In experiments on unstrained YCu4Al8 (CeMn4Al8 type, I4/mmm), a = 8.72, c = 5.16 Å. When YCu4Al8 (I4/mmm) (+1.5% biaxial strain in the (001) plane) is calculated with PBEsol, the lattice parameter along the a axis is 8.861 Å, the unit cell dimension c is 5.051 Å, the mass density is 4.680 g/cc, the nearest-neighbor distance averaged over all atoms is 2.632 Å, the smallest first-neighbour distance of yttrium is 3.084 Å and the first-shell Y bond distance (max.) is 3.378 Å.
We ran PBE on orthorhombic NdLaCo10 (Pmmm) (-1.5% biaxial strain in the (100) plane) and found that its lattice parameter along the a axis is 4.022 Å, its unit-cell parameter b is 4.887 Å, its unit cell dimension c is 8.550 Å, its mass density is 8.620 g/cc, its nearest-neighbor distance averaged over all atoms is 2.496 Å and its smallest first-neighbour distance of lanthanum is 2.876 Å.
When rhombohedral Bi2Sb2SeTe5 (R3m) (-1.5% biaxial strain in the (0001) plane) is calculated with PBE+D3(BJ), the lattice parameter along the a axis is 4.221 Å, the unit cell dimension c is 60.56 Å, the mass density is 7.349 g/cc, the nearest-neighbor distance averaged over all atoms is 3.026 Å, the smallest first-neighbour distance of selenium is 3.001 Å and the first-shell Se bond distance (max.) is 3.064 Å.
When unstrained CdGa2Se4 (I-4) is measured, a = 5.743, c = 10.756 Å (structure refinement). When unstrained CdGa2Se4 (defect chalcopyrite, I-4) is measured, the density is 5.32 g/cm³. When defect chalcopyrite cadmium gallium selenide (+1.5% biaxial strain in the (001) plane) is calculated with r2SCAN, the lattice parameter along the a axis is 5.901 Å, the unit cell dimension c is 10.62 Å, the mass density is 5.098 g/cc, the nearest-neighbor distance averaged over all atoms is 2.458 Å, the smallest first-neighbour distance of gallium is 2.422 Å and the first-shell Ga bond distance (max.) is 2.425 Å.
We ran PBE+U on cubic Ni5ZnO8 (F-43m) and found that its lattice parameter along the a axis is 8.299 Å.
We ran r2SCAN+D3(BJ) on trigonal Hf2TiSe4Te2 (P3m1) and found that its lattice parameter along the a axis is 3.752 Å, its unit cell dimension c is 19.11 Å, its mass density is 6.958 g/cc, its nearest-neighbor distance averaged over all atoms is 2.671 Å, its smallest first-neighbour distance of titanium is 2.551 Å and its first-shell Ti bond distance (max.) is 2.804 Å.
When hexagonal HfZr3N4 (P-6m2) (-2.25% biaxial strain in the (0001) plane) is calculated with PBEsol, the lattice parameter along the a axis is 3.083 Å, the unit cell dimension c is 10.99 Å, the mass density is 9.332 g/cc, the nearest-neighbor distance averaged over all atoms is 2.242 Å, the smallest first-neighbour distance of hafnium is 2.229 Å and the first-shell Hf bond distance (max.) is 2.229 Å.
We ran rev-vdW-DF2 on monoclinic WMo3Se2Te6 (Pm) (-0.5% biaxial strain in the (001) plane) and found that its lattice parameter along the a axis is 5.985 Å, its unit-cell parameter b is 3.460 Å, its unit cell dimension c is 13.92 Å, its mass density is 8.035 g/cc, its nearest-neighbor distance averaged over all atoms is 2.636 Å and its smallest first-neighbour distance of selenium is 2.541 Å.
We ran r2SCAN on HfGeSi2O8 (Pmmm) (at 5 GPa) and found that its lattice parameter along the a axis is 2.845 Å, its unit-cell parameter b is 6.253 Å, its unit cell dimension c is 6.262 Å, its mass density is 6.488 g/cc, its nearest-neighbor distance averaged over all atoms is 1.829 Å and its smallest first-neighbour distance of oxygen is 1.784 Å.
When PdAuSn8 (C222) (+0.8% biaxial strain in the (010) plane) is calculated with PBEsol, the lattice parameter along the a axis is 6.507 Å, the unit-cell parameter b is 11.40 Å, the unit cell dimension c is 6.539 Å, the mass density is 8.578 g/cc, the nearest-neighbor distance averaged over all atoms is 2.798 Å and the smallest first-neighbour distance of tin is 2.784 Å.
We ran PBEsol on trigonal Ti2Nb3CrN6 (P3m1) (+1% uniaxial strain along [11-20]) and found that its lattice parameter along the a axis is 3.022 Å, its unit cell dimension c is 14.77 Å, its mass density is 7.213 g/cc, its nearest-neighbor distance averaged over all atoms is 2.116 Å, its smallest first-neighbour distance of chromium is 2.056 Å and its first-shell Cr bond distance (max.) is 2.072 Å.
In experiments on Zn4InGaO7 (P63/mmc), a = 3.285, c = 32.906 Å (single crystal, single-crystal XRD). When hexagonal Zn4InGaO7 (P63/mmc) is calculated with PBE, the lattice parameter along the a axis is 3.330 Å, the unit cell dimension c is 33.37 Å, the mass density is 5.783 g/cc and the nearest-neighbor distance averaged over all atoms is 2.001 Å.
When trigonal Ga2BAs3 (P3m1) (at 1 GPa) is calculated with r2SCAN, the lattice parameter along the a axis is 3.795 Å, the unit cell dimension c is 9.384 Å, the mass density is 5.319 g/cc, the nearest-neighbor distance averaged over all atoms is 2.256 Å, the smallest first-neighbour distance of arsenic is 2.064 Å and the first-shell As bond distance (max.) is 2.436 Å.
When tetragonal WO2Cl (P4/mmm) (-0.8% biaxial strain in the (001) plane) is calculated with LDA (remark: doubtful), the lattice parameter along the a axis is 3.716 Å.
We ran PBE on tetragonal Al4P2AsSb (P-42m) (-3.6% uniaxial strain along [110]) and found that its lattice parameter along the a axis is 5.639 Å, its unit cell dimension c is 5.839 Å, its mass density is 3.280 g/cc, its nearest-neighbor distance averaged over all atoms is 2.436 Å, its smallest first-neighbour distance of aluminum is 2.397 Å and its first-shell Al bond distance (max.) is 2.602 Å.
We ran PBE on PtNi3Ga4 (R3) (+1.5% biaxial strain in the (0001) plane) and found that its lattice parameter along the a axis is 6.819 Å, its unit cell dimension c is 8.146 Å, its mass density is 9.871 g/cc, its nearest-neighbor distance averaged over all atoms is 2.456 Å, its smallest first-neighbour distance of nickel is 2.442 Å and its first-shell Ni bond distance (max.) is 3.015 Å.
We ran PBE on orthorhombic AgCu5Sb2 (Amm2) and found that its lattice parameter along the a axis is 4.207 Å, its unit-cell parameter b is 5.718 Å, its unit cell dimension c is 10.82 Å, its mass density is 8.540 g/cc, its nearest-neighbor distance averaged over all atoms is 2.615 Å and its smallest first-neighbour distance of antimony is 2.723 Å.
Experiment gives Cu3NbS4 (P-43m) a = 5.501 Å (powder XRD). When sulvanite-type copper niobium sulfide is calculated with PBE, the lattice parameter along the a axis is 5.552 Å, the mass density is 3.996 g/cc and the nearest-neighbor distance averaged over all atoms is 2.341 Å.
We ran PBE on tetragonal La2RuAlO6 (I4/m) (+2.4% uniaxial strain along [001]) and found that its lattice parameter along the a axis is 5.443 Å, its unit cell dimension c is 8.071 Å, its mass density is 6.969 g/cc, its nearest-neighbor distance averaged over all atoms is 2.046 Å, its smallest first-neighbour distance of lanthanum is 2.513 Å and its first-shell La bond distance (max.) is 2.722 Å.
When rhombohedral LiCr3Mn2O8 (R-3m) is calculated with PBE+U, the lattice parameter along the a axis is 5.983 Å and the unit cell dimension c is 14.77 Å.
When rhombohedral CdCoO2 (R-3m) (+2.4% biaxial strain in the (0001) plane) is calculated with PBEsol, the lattice parameter along the a axis is 3.139 Å, the unit cell dimension c is 15.62 Å, the mass density is 7.603 g/cc, the nearest-neighbor distance averaged over all atoms is 2.186 Å, the smallest first-neighbour distance of oxygen is 2.137 Å and the first-shell O bond distance (max.) is 2.333 Å.
Experiment gives FeP (Pnma) a = 5.197, b = 3.099, c = 5.794 Å (orthorhombic MnP-type, 300 K, Pnma setting, diffraction, on the paper's own axes) and a density of 6.07 g/cm³ (MnP type, 298 K). We ran PBEsol on murashkoite (iron monophosphide) and found that its lattice parameter along the a axis is 5.103 Å, its unit-cell parameter b is 3.007 Å, its unit cell dimension c is 5.716 Å, its mass density is 6.575 g/cc, its nearest-neighbor distance averaged over all atoms is 2.207 Å and its smallest first-neighbour distance of phosphorus is 2.207 Å.
When tetragonal GeSi5 (I-4m2) (-1.5% biaxial strain in the (001) plane) is calculated with PBE, the lattice parameter along the a axis is 3.846 Å, the unit cell dimension c is 16.73 Å, the mass density is 2.860 g/cc, the nearest-neighbor distance averaged over all atoms is 2.368 Å, the smallest first-neighbour distance of silicon is 2.360 Å and the first-shell Si bond distance (max.) is 2.401 Å.
As measured, BaSb2O6 (P-31m) has a = 5.3, c = 5.75 Å (PbSb2O6 type). When trigonal barium antimonate (P-31m) is calculated with PBEsol, the lattice parameter along the a axis is 5.347 Å, the unit cell dimension c is 5.776 Å, the mass density is 5.537 g/cc, the nearest-neighbor distance averaged over all atoms is 2.089 Å, the smallest first-neighbour distance of oxygen is 2.013 Å and the first-shell O bond distance (max.) is 2.013 Å.